Task: estimate the DFT (PBEsol) result for paramontroseite vanadium dioxide [Pnma].
Answer: volume 10.4 Å³ per atom
Measurements on it find a volume of 11.21 Å³/atom (diffraction).

Q: What does r²SCAN+D3(BJ)-ATM give for the (100) facet of rubidium tin trichloride [P2_1/m] (slab thickness = 22.0 Å)?
A: The ionization potential is 6.03 eV.

Q: What does r²SCAN+rVV10 give for the (110) facet of Ti2CrIr [Fm-3m] (slab thickness = 4.3 Å)?
A: The calculated band gap is 0.00 eV.

Q: What does SevenNet-0 (machine-learned potential) give for lithium orthoniobate [Pmn2_1]?
A: The volume is 11.9 Å³ per atom.
As measured, Li3NbO4 (C2/m) has a volume of 9.48 Å³/atom (300 K, diffraction).